DFT results

Q: What does PBE+D3(BJ) give for VAsO5 (P-1, No. 2) (+3% biaxial strain parallel to (001)) (remark: doubtful)?
A: The mean electron effective mass is 5.10 m_e.

Task: estimate the PBEsol result for InHgO (Cmme) (at 9 GPa).
Answer: volume 17.3 Å³/atom

Task: estimate the mBJ result for Si5GeN8 (Pm, No. 6) (under uniaxial strain of +2.4% in the [010] direction).
Answer: calculated smallest direct gap 5.365 eV

Q: What does PBE give for In2GaAlSe6 (P-6m2)?
A: The formation energy is -0.46 eV/atom.

Q: What does r2SCAN+rVV10 give for PbLaAlO4 (I4mm)?
A: The calculated band gap is 2.76 eV.

Task: estimate the r2SCAN result for ZnCdGaSc3O8 (R3m).
Answer: mean electron effective mass 0.34 m_e

Q: What does PBEsol give for lonsdaleite Si (under uniaxial strain of +1.6% in the [0001] direction)?
A: The volume is 20.2 Å³/atom.
When unstrained Si (Fd-3m) is measured, the volume is 20.02 Å³/atom (diffraction).

Q: What does CHGNet 0.3.0 (machine-learned potential) give for GaAl2N3 (Cmc21) (+4.5% shear strain between [010] and [100])?
A: The energy relative to the unstrained cell is 4.702 meV/atom and the shear stress is 3.043 GPa.